DFT results

| Crystal | Symmetry | measured | Method | Cell volume per atom [Å3/atom] |
|---|---|---|---|---|
| monoclinic BiTeSe | C2/m | - | r²SCAN+rVV10 | 32.9 |
| monoclinic Cs<sub>2</sub>Pd<sub>2</sub>NpTe<sub>4</sub> | C2/m | - | r²SCAN+rVV10 | 33.4 |
| hexagonal RuSn<sub>6</sub>Bi<sub>2</sub> | P-62m | - | r²SCAN+rVV10 | 26.3 |
| NdErO2(CN2) | P3m1 | - | r2SCAN meta-GGA | 14.6 |
| monoclinic Ba<sub>2</sub>CuSi<sub>2</sub>O<sub>7</sub> | - | Ba2CuSi2O7 (P-421m): volume 15.19 Å³/atom (diffraction) | r²SCAN+U | 15.0 |
| tetragonal Sr<sub>5</sub>Ca<sub>3</sub> | P4/mmm | - | r2SCAN meta-GGA | 51.4 |
| tetragonal Rb<sub>5</sub>Br<sub>4</sub>F | I4 | - | r²SCAN+rVV10 | 36.5 |
| orthorhombic CsTl<sub>2</sub>Bi | Pmmn | - | r²SCAN+rVV10 | 39.1 |
| KAlWO5 | C2/c | - | r2SCAN meta-GGA | 13.2 |
| tetragonal MgFeTiO<sub>4</sub> | P4<sub>1</sub>22 | - | r²SCAN+U | 10.9 |
| tetragonal Y<sub>2</sub>ScAgC | P4/mmm | - | r2SCAN meta-GGA | 21.7 |
| GdTmH2Cl4 | P-6m2 | - | r²SCAN+rVV10 | 19.3 |